Calculated properties

AsGa4N2P (I-42m, #121) / MGGAC / computed band gap 0.00 eV
N2NbW2Zr (Amm2, #38) / r2SCAN+SOC / computed band gap 0.00 eV
MoS5TeW2 (P3m1, #156) / N12 / computed band gap 0.21 eV
Co3AlGa2 (P-3m1) / DFT (LDA) / computed band gap 0.00 eV
hexagonal gallium(III) phosphide / DFT-HSE06 / computed band gap 2.20 eV [measured: GaP (P63mc): band gap 2.19 eV (nanostructure, film, 10 K, photoluminescence excitation)]
Pb4SSeTe4 (P2/m, #10) / rVV10 / computed band gap 0.00 eV
Sc2Ti4C3 (C2/m) / WC / computed band gap 0.00 eV
AgCuV10 (C2/m, #12) / DFT-HSE06 / computed band gap 0.00 eV
InAl3P3As (Pmm2), +0.75% biaxial strain in the (001) plane / HISS / computed band gap 2.41 eV
LaCu2HgSi (I4mm), on the lattice of LaZn2HgSi / DFT-HSE06 / computed band gap 0.00 eV
AlNSiZr (P6_3mc, #186), with the lattice vectors of AlTiSiN / SCAN+rVV10 / computed band gap 0.00 eV
C4Nb2SiTa (P3m1, #156), external pressure of 4.5 GPa / DFT-HSE06 / computed band gap 0.00 eV
B19 PtV / TM / computed band gap 0.00 eV
RuSiY2 (P4/mmm, #123), with the lattice vectors of Y2RuAl / DFT (LDA) / computed band gap 0.00 eV
zinc-blende beryllium telluride, under uniaxial strain of -1.5% in the [001] direction / GLLB-SC / computed band gap 2.94 eV [measured: unstrained BeTe (F-43m): band gap 2.8 eV (indirect)]
Cu2SeSnTe3Zn (Cm, #8), (001) biaxial strain, ε = +1% / r2SCAN-L / computed band gap 0.00 eV
Cu6PdPt (P4/mmm, #123), with the lattice vectors of PtNiCu6 / AM05 / computed band gap 0.00 eV
AgIr10Ni (I4/mmm, #139) / PBEsol+DMFT / computed band gap 0.00 eV
phenacite-type germanium(IV) nitride / WC / computed band gap 2.11 eV
As4OS3 (P1, #1), (001) biaxial strain, ε = +3% / N12-SX / computed band gap 0.86 eV
Ga4HfPt2Zr (Amm2, #38), external pressure of 4 GPa / DFT-PBEsol / computed band gap 0.00 eV
AlAs5BGa3 (R3m, #160) / DFT-PBEsol (remark: doubtful: the gap is so narrow that the bands may be crossed or inverted) / computed band gap 0.04 eV
BaAu2Si2 (I4/mmm) / DFT-HSE06 / computed band gap 0.00 eV
chalcopyrite copper gallium disulfide (I-42d, #122) / HISS+SOC / computed band gap 2.88 eV [measured: band gap 2.43 eV (chalcopyrite)]